First-principles data

Formula	Symmetry	Theory	Remark	Result	expt.
ZnS	No. 180	PET-MAD-S 1.6+D3(BJ) (machine-learned potential)	-	Hill-averaged shear modulus GH 43.37 GPa; Hill Young's modulus EH 112.2 GPa; Poisson's ratio νH in the Hill approximation 0.294; speed of sound (longitudinal, polycrystalline) 5.656 km/s; transverse elastic wave velocity in the polycrystal 3.057 km/s; Debye temperature from elastic wave velocities 391.8 K	ZnS (F-43m): shear modulus = 30.9 GPa (isotropic average of measured elastic constants), transverse speed of sound = 2.776 km/s (295 K, Voigt-Reuss-Hill average of measured elastic constants); ZnS (phase not stated): Young's modulus = 74 GPa (CVD), Debye temperature = 306 K (298 K, from elastic constants, from room-temperature elastic constants); ZnS (sphalerite, F-43m): Poisson's ratio = 0.29 (CVD material); ZnS (β, F-43m): longitudinal speed of sound = 5.51 km/s
rock-salt LiCl	Fm-3m	SevenNet-0 (machine-learned potential)	-	Hill-averaged shear modulus GH 22.30 GPa; Hill Young's modulus EH 56.82 GPa; elastic stiffness c11 66.36 GPa; elastic stiffness c12 29.70 GPa; elastic stiffness c44 25.42 GPa; Poisson's ratio νH in the Hill approximation 0.274	shear modulus = 19.3 GPa, Young's modulus = 47.97 GPa (NaCl structure, polycrystal, 298 K, Voigt-Reuss-Hill average of single-crystal constants, from single-crystal elastic constants), C11 = 49.4 GPa (single crystal, 300 K), C12 = 22.8 GPa (single crystal, 300 K), C44 = 24.95 GPa (single crystal, 300 K), Poisson's ratio = 0.244 (single crystal, 300 K)
Heusler LiAg2Sn	Fm-3m	PET-OMat-S (machine-learned potential)	-	Hill-averaged shear modulus GH 13.18 GPa; Hill Young's modulus EH 36.78 GPa; elastic stiffness c11 61.56 GPa; elastic stiffness c12 57.38 GPa; elastic stiffness c44 34.56 GPa; Poisson's ratio νH in the Hill approximation 0.396	-
Pb3S2Se	No. 65	PET-OMAD-S (machine-learned potential)	-	Hill-averaged shear modulus GH 24.16 GPa; Hill Young's modulus EH 62.74 GPa; highest phonon frequency at q = 0 for the cell used in the calculation 177.8 1/cm; Poisson's ratio νH in the Hill approximation 0.298; speed of sound (longitudinal, polycrystalline) 3.253 km/s; transverse elastic wave velocity in the polycrystal 1.744 km/s	-
alpha-Sn	No. 227	GFN1-xTB (tight binding)	-	Hill-averaged shear modulus GH 17.92 GPa; Hill Young's modulus EH 48.81 GPa; elastic stiffness c11 74.50 GPa; elastic stiffness c12 50.93 GPa; elastic stiffness c44 23.74 GPa; Poisson's ratio νH in the Hill approximation 0.362	C11 = 69 GPa (gray tin, 300 K), C12 = 33 GPa (inelastic neutron scattering data), C44 = 36.2 GPa (inelastic neutron scattering); Sn (I41/amd): Young's modulus = 55 GPa (polycrystal, rolled), Poisson's ratio = 0.36; Sn (β, I41/amd): shear modulus = 18.4 GPa (293 K)
NbTaC2	P4/mmm	MACE-MPA-0 (machine-learned potential)	-	Hill-averaged shear modulus GH 199.2 GPa; Hill Young's modulus EH 504.9 GPa; elastic stiffness c11 617.5 GPa; elastic stiffness c12 288.1 GPa; elastic stiffness c13 185.2 GPa; elastic stiffness c33 707.6 GPa	-
Mg2Si	No. 225	DFT-r2SCAN	-	Hill-averaged shear modulus GH 51.14 GPa; Hill Young's modulus EH 118.7 GPa; elastic stiffness c11 128.2 GPa; elastic stiffness c12 23.20 GPa; elastic stiffness c44 50.26 GPa	shear modulus = 47.6 GPa (single crystal, isotropic average of measured single-crystal elastic constants), Young's modulus = 120 GPa (antifluorite), C11 = 121 GPa (300 K), C12 = 22 GPa, C44 = 46 GPa
Ga3PAsSb	P3m1	PET-OMAD-S (machine-learned potential)	-	Hill-averaged shear modulus GH 34.15 GPa; Hill Young's modulus EH 86.63 GPa; elastic stiffness c11 111.4 GPa; elastic stiffness c12 37.87 GPa; elastic stiffness c13 33.95 GPa; elastic stiffness c33 126.8 GPa	-
Ga2AlSb3	No. 119	vdW-DF-cx	-	Hill-averaged shear modulus GH 29.17 GPa; Hill Young's modulus EH 73.53 GPa; elastic stiffness c11 95.70 GPa; elastic stiffness c12 20.36 GPa; elastic stiffness c13 37.53 GPa	-
fcc Fe	Fm-3m	MACE-MPA-0 (machine-learned potential)	not the ground state	Hill-averaged shear modulus GH 75.58 GPa; Hill Young's modulus EH 162.2 GPa; elastic stiffness c11 113.7 GPa; elastic stiffness c12 38.21 GPa; elastic stiffness c44 120.0 GPa; Poisson's ratio νH in the Hill approximation 0.073	Young's modulus = 120 GPa (austenite (fcc), 1185 K, dynamic technique), C11 = 154 GPa (γ (fcc), single crystal, 1428 K, adiabatic, approximate), C12 = 122 GPa (γ (fcc), single crystal, 1428 K, adiabatic, approximate), C44 = 77 GPa (fcc, 1428 K); Fe (Im-3m): Poisson's ratio = 0.29 (polycrystal, 295 K); Fe (bcc, Im-3m): shear modulus = 81.6 GPa
BaCaSb4O12	No. 162	MACE-MPA-0+D3(BJ) (machine-learned potential)	-	Hill-averaged shear modulus GH 50.81 GPa; Hill Young's modulus EH 129.8 GPa; elastic stiffness c11 230.2 GPa; elastic stiffness c12 100.7 GPa; elastic stiffness c13 48.36 GPa; elastic stiffness c33 107.0 GPa	-
TaNb3Sb4	Pmm2	DFT-PBE	doubtful	Hill-averaged shear modulus GH 51.33 GPa; Hill Young's modulus EH 135.9 GPa; Poisson's ratio νH in the Hill approximation 0.324; speed of sound (longitudinal, polycrystalline) 4.640 km/s; transverse elastic wave velocity in the polycrystal 2.367 km/s; Debye temperature from elastic wave velocities 284.2 K	-
TiFe2C	No. 225	MACE-MPA-0 (machine-learned potential)	-	Hill-averaged shear modulus GH 52.04 GPa; Hill Young's modulus EH 150.1 GPa; elastic stiffness c11 607.8 GPa; elastic stiffness c12 339.4 GPa; elastic stiffness c44 24.14 GPa; Poisson's ratio νH in the Hill approximation 0.442	-
CdBrI	P3m1	optB88-vdW	-	Hill-averaged shear modulus GH 8.92 GPa; Hill Young's modulus EH 23.24 GPa; elastic stiffness c11 43.62 GPa; elastic stiffness c12 18.01 GPa; elastic stiffness c13 10.61 GPa	-
CsLuC2O6	No. 15	DFT-PBEsol	-	Hill-averaged shear modulus GH 23.47 GPa; Hill Young's modulus EH 58.48 GPa; Poisson's ratio νH in the Hill approximation 0.246; speed of sound (longitudinal, polycrystalline) 3.845 km/s; transverse elastic wave velocity in the polycrystal 2.232 km/s	-
GeHfO4	No. 65	MACE-MPA-0+D3(BJ) (machine-learned potential)	-	Hill-averaged shear modulus GH 105.4 GPa; Hill Young's modulus EH 269.4 GPa; Poisson's ratio νH in the Hill approximation 0.278; speed of sound (longitudinal, polycrystalline) 6.583 km/s; transverse elastic wave velocity in the polycrystal 3.649 km/s; Debye temperature from elastic wave velocities 543.8 K	-
Al	Fm-3m	MACE-MPA-0 (machine-learned potential)	-	Hill-averaged shear modulus GH 27.56 GPa; Hill Young's modulus EH 74.33 GPa; Poisson's ratio νH in the Hill approximation 0.348; speed of sound (longitudinal, polycrystalline) 6.599 km/s; transverse elastic wave velocity in the polycrystal 3.183 km/s; Debye temperature from elastic wave velocities 418.7 K	shear modulus = 26 GPa (bulk), Young's modulus = 70 GPa (bulk), Poisson's ratio = 0.33 (fcc), longitudinal speed of sound = 6420 m/s (298 K, rolled), transverse speed of sound = 3.1 km/s (273 K), Debye temperature = 385 K (calorimetric, Debye fit near T = 0.3 theta)
rutile SnO2	P42/mnm	DFT (LDA)	-	Hill-averaged shear modulus GH 91.60 GPa; Hill Young's modulus EH 239.5 GPa; elastic stiffness c11 246.8 GPa; elastic stiffness c12 180.1 GPa; elastic stiffness c13 154.8 GPa; elastic stiffness c33 428.5 GPa	shear modulus = 101.8 GPa (cassiterite (rutile structure), 298 K, isotropic average), Young's modulus = 263 GPa (298 K), C11 = 261.7 GPa (single crystal), C12 = 177 GPa (single crystal, ultrasonic pulse superposition), C13 = 155.5 GPa (single crystal), C33 = 449.6 GPa (single crystal)
Co2RuCu	No. 187	MACE-MPA-0 (machine-learned potential)	-	Hill-averaged shear modulus GH 87.68 GPa; Hill Young's modulus EH 227.2 GPa; elastic stiffness c11 329.7 GPa; elastic stiffness c12 148.9 GPa; elastic stiffness c13 97.72 GPa; elastic stiffness c33 322.6 GPa	-
Ga5Al3N3As5	No. 156	PET-OMAD-S (machine-learned potential)	-	Hill-averaged shear modulus GH 36.63 GPa; Hill Young's modulus EH 96.31 GPa; elastic stiffness c11 125.0 GPa; elastic stiffness c12 66.02 GPa; elastic stiffness c13 55.79 GPa; elastic stiffness c33 179.7 GPa	-
C7Sn	No. 156	GFN1-xTB (tight binding)	doubtful: the cell is unstable against strain in DFT	Hill-averaged shear modulus GH 162.2 GPa; Hill Young's modulus EH 422.3 GPa; elastic stiffness c11 848.9 GPa; elastic stiffness c12 219.3 GPa; elastic stiffness c13 88.11 GPa; elastic stiffness c33 733.6 GPa	-
Ti4In2SiO	No. 164	MACE-MPA-0 (machine-learned potential)	-	Hill-averaged shear modulus GH 31.46 GPa; Hill Young's modulus EH 86.25 GPa; elastic stiffness c11 123.6 GPa; elastic stiffness c12 88.36 GPa; elastic stiffness c13 111.4 GPa; elastic stiffness c33 185.1 GPa	-
rutile-type NiF2	-	DFT-r2SCAN	-	Hill-averaged shear modulus GH 42.55 GPa; Hill Young's modulus EH 115.1 GPa; highest spin moment of any atom 1.739 μ_B; Poisson's ratio νH in the Hill approximation 0.352; speed of sound (longitudinal, polycrystalline) 6.199 km/s	shear modulus = 45.9 GPa (rutile, 300 K, Hill average from single-crystal elastic constants, ultrasonic pulse), ordered moment = 2 μB (tetragonal, for Ni, 23 K), Poisson's ratio = 0.331 (rutile, 300 K, Hill average from single-crystal elastic constants, ultrasonic pulse), longitudinal speed of sound = 6.147 km/s (rutile, 300 K, isotropic Hill average from single-crystal elastic constants, ultrasonic pulse)
Y6ScInN8	No. 12	SevenNet-0 (machine-learned potential)	-	Hill-averaged shear modulus GH 82.54 GPa; Hill Young's modulus EH 210.6 GPa; Poisson's ratio νH in the Hill approximation 0.276; speed of sound (longitudinal, polycrystalline) 6.742 km/s; transverse elastic wave velocity in the polycrystal 3.750 km/s; Debye temperature from elastic wave velocities 513.0 K	-